DFT-r2SCAN gives geikielite (MgTiO₃) (space group R-3) a volume per atom of 10.2 A^3/atom. When it is measured, the volume is 10.26 Å³/atom (diffraction).
DFT-PBE gives tetragonal In₂ZrF₆ (space group I4₁) a volume per atom of 30.3 A^3/atom.
r²SCAN+U gives tetragonal Cs₄NiOF₄ (space group I4/mmm) a volume per atom of 23.0 A^3/atom.
DFT-r2SCAN gives tetragonal ThNi₈BeSi₄ (space group I4/mcm) a volume per atom of 12.0 A^3/atom.
DFT-r2SCAN predicts that CsAgPtTe2 (space group P2/m) has a volume per atom of 31.6 A^3/atom.
DFT-r2SCAN predicts that tetragonal CaLa₃Bi₃Te (space group P4/mmm) has a volume per atom of 36.1 A^3/atom.
DFT-r2SCAN predicts that trigonal Cs₃Sb₃O₈ (space group P-3m1) has a volume per atom of 20.7 A^3/atom.
DFT-r2SCAN predicts that monoclinic NaTiTaO₅ (space group P2₁/m) has a volume per atom of 13.7 A^3/atom.
DFT-r2SCAN predicts that orthorhombic ScRu₂Si₂ (space group Pbcm) (no spin) has a volume per atom of 14.6 A^3/atom.
DFT-r2SCAN gives triclinic RbPt₄P (space group P-1) a volume per atom of 27.0 A^3/atom.
r²SCANh predicts that orthorhombic LaLuSe₃ (space group Cmcm) has a volume per atom of 26.8 A^3/atom.
DFT-r2SCAN predicts that orthorhombic CsCo₄S₄ (space group Cmmm) has a volume per atom of 23.1 A^3/atom.
DFT-r2SCAN gives trigonal Rb₃Ag(CN)₂ (space group P-3m1) a volume per atom of 26.4 A^3/atom.
LAK gives tetragonal LiMgP (space group P4/nmm) a volume per atom of 18.9 A^3/atom.
r²SCAN+U+rVV10 gives orthorhombic BaMn₂O₄ (space group Pbcm) a volume per atom of 13.1 A^3/atom.
DFT-HSE06 gives cubic Li₃As (space group Fm-3m) a volume per atom of 14.1 A^3/atom. Measurements on Li3As (P63/mmc) find a volume of 16.27 Å³/atom (diffraction).